PBEsol predicts that AuCuGa4 (P4/mmm) has a resistivity ρ at 300 K of 10.1 μΩ·cm.
r2SCAN gives cubic BN (+3% shear strain between [110] and [001]) a strain energy of 7.713 meV atom⁻¹ and a shear stress component of 13.97 GPa.
rVV10 predicts that La2S2BrI (Pmm2) (remark: doubtful: it relaxed to a cell whose proportions differ from the given one's by over 8%) has a CBM effective mass of 2.68 mₑ.
PBEsol gives NaSr2NSe (P4/mmm) a minimum optical phonon frequency ω_min at the Γ point (imaginary modes negative) of 30.79 cm-1, a reflectance R at λ = 589 nm of 21.58 %, a n(589 nm) of 2.635, a k at 589 nm of 0.478, a n(193 nm) of 1.462 and a k at 193 nm of 1.704.
PET-MAD-S 1.6 (machine-learned potential) gives ZrTi2Ru3 (P4/mmm) (remark: without LO-TO splitting) an ω_max(Γ) of 316 cm-1.
HSE06 predicts that Ba3ZnN2O (P4/mmm) has a theoretical band gap of 1.31 eV.
r2SCAN predicts that Sr2P2O7 (C2/m) (+3.38% shear strain between [001] and [010]) has a strain energy of 1.601 meV atom⁻¹ and a shear stress component of 1.031 GPa.
HSE06 gives CaGd2InS (P4/mmm) (remark: not the ground state) a theoretical band gap of 0.00 eV.
BLYP predicts that TaMoRu3Rh3 (P-6m2) has a N(E) within ~0.2 eV of EF of 0.838 states/eV per atom.
r2SCAN gives MnCuZn6 (P4/mmm) a total magnetic moment per atom of 0.43 μ_B/atom.
r²SCAN+rVV10 predicts that Ti3AlC (Pm-3m) has a N(E) within ~0.4 eV of EF of 0.645 states/eV per atom.
optB86b-vdW+SOC predicts that Pd8NiPt (Cmmm) (remark: doubtful) has a total magnetic moment per atom of 0.23 μ_B/atom.
PBEsol gives Hf2GeTiO8 (Cmmm) a θD from the mean sound velocity of 572.4 K.
PET-OMAD-S (machine-learned potential) predicts that Ga2AlPBi2 (Imm2) (remark: metallic, and in good metals electrons carry most of the heat; the lattice part leaves out scattering by electrons, so may be too high) has a minimum optical phonon frequency ω_min at the Γ point (imaginary modes negative) of 33.39 cm-1, a mean κ_lat (T = 300 K) of 4.689 W/m-K and an average lattice thermal conductivity of the isotopically pure crystal at 300 K of 4.702 W/m-K.
LDA predicts that Mg2CdZnO4 (P-4m2) (+3% biaxial strain in the (001) plane) has a strain energy of 3.800 meV atom⁻¹ and an average of the two in-plane principal stresses (tension taken as positive) of 1.503 GPa.
LDA (VWN) predicts that ZrAuGe2 (P4/nmm) has a N(E) within ~0.2 eV of EF of 0.424 states/eV per atom.
r2SCAN gives Ag3VTe4 (P-43m) (-1% biaxial strain in the (110) plane) a strain energy of 0.635 meV atom⁻¹ and an average of the two in-plane principal stresses (tension taken as positive) of -0.306 GPa.
r2SCAN predicts that Ba4Hf3O10 (I4/mmm) (at 8 GPa) has a volume of 14.7 Å3/atom.
r2SCAN predicts that La2NiP2 (I4/mmm) has a theoretical band gap of 0.00 eV.
HSE06 predicts that YAgOSe (P4/nmm) has a heat of formation of -2.13 eV per atom.
PBEsol+D3(BJ) gives Ga2Al3PBi4 (R3m) a heat of formation of 0.10 eV per atom.
SevenNet-l3i5 (machine-learned potential) predicts that SrPdF6 (Fm-3m) has a minimum optical phonon frequency ω_min at the Γ point (imaginary modes negative) of -71.19 cm-1.
r²SCAN+D3(BJ) gives HfTiSe4 (P2/m) (+2% biaxial strain in the (100) plane, other dimensions held) a mean distance to the closest neighbouring atom of 2.603 Å, a minimum distance from Ti to its nearest neighbors of 2.590 Å and a first-shell Ti bond distance (max.) of 2.591 Å.
PET-OMat-S (machine-learned potential) gives stannite Ag2ZnSnTe4 a volume of 33.2 Å3/atom.
Experiment gives WN2 (R-3m) a volume of 13.18 Å³/atom (diffraction). optB88-vdW predicts that WN2 (P6422) has a volume of 21.2 Å3/atom.
BLYP gives InNiBi (F-43m) a volume of 23.7 Å3/atom.
In the lab, In2Te3 (α, cubic, F-43m) shows a band gap of 1.02 eV. AK13 predicts that In2Te3 (I41md) has a theoretical band gap of 2.07 eV.
As measured, unstrained KAlSiO4 (phase not stated) has a density of 2.5 g/cm³. r2SCAN gives KAlSiO4 (I-4) (+3.6% biaxial strain in the (110) plane) a c-axis lattice parameter of 7.867 Å, a crystal density of 2.334 g cm⁻³, a mean distance to the closest neighbouring atom of 1.816 Å, a minimum distance from O to its nearest neighbors of 1.623 Å, a first-shell O bond distance (max.) of 1.754 Å and a (110) out-of-plane strain of -2.537 %.
PBEsol predicts that Ba2Zr2AsP (Imma) has a bulk modulus B of 24 GPa.
PET-OMat-S (machine-learned potential) gives Y3Ru2Ga (P4/mmm) a heat of formation of -0.44 eV per atom.
HSE06 predicts that FeGa (Pm-3m) (remark: doubtful: the run may have ended in a false, metastable or unconverged electronic or spin state; without LO-TO splitting) has an ω_max(Γ) of 158 cm-1.
Measurements on ZrO2 (tetragonal, P42/nmc) find a refractive index of 2.05 (film, visible region, approximate). Measurements on unstrained ZrO2 (tetragonal, P42/nmc) find an electronic permittivity of 4.9 (average over directions). AM05 gives t-ZrO2 (+4.5% shear strain between [100] and [001]) a mean high-frequency relative permittivity of 5.517 and a mean long-wavelength refractive index of 2.349.